{"formula": "ordered Cd0.5Zn0.5S", "sg": "No. 156", "xc": "PBE+D3(BJ)", "volume [Å³ per atom]": 22.2}
{"formula": "3R-MoS2", "sg": "R3m", "xc": "GFN1-xTB (tight binding)", "remark": "doubtful: it relaxed to a cell whose proportions differ from the given one's by over 8%", "volume [Å³ per atom]": 17.8, "observed": "volume 17.61 Å³/atom (diffraction)"}
{"formula": "Zn2PBr", "case": "two-dimensional crystal", "xc": "PET-OMat-S+D3(BJ) (machine-learned potential)", "enthalpy of formation [eV/atom]": -0.36}
{"formula": "PdRuFe4", "sg": "No. 65", "case": "1 + 1 superlattice", "xc": "GGA-PBEsol", "average DOS within approximately ±0.4 eV of the Fermi level [states/eV per atom]": 0.963, "spin polarization around the Fermi energy [%]": -15.94, "maximum local spin moment [Bohr magnetons]": 2.772}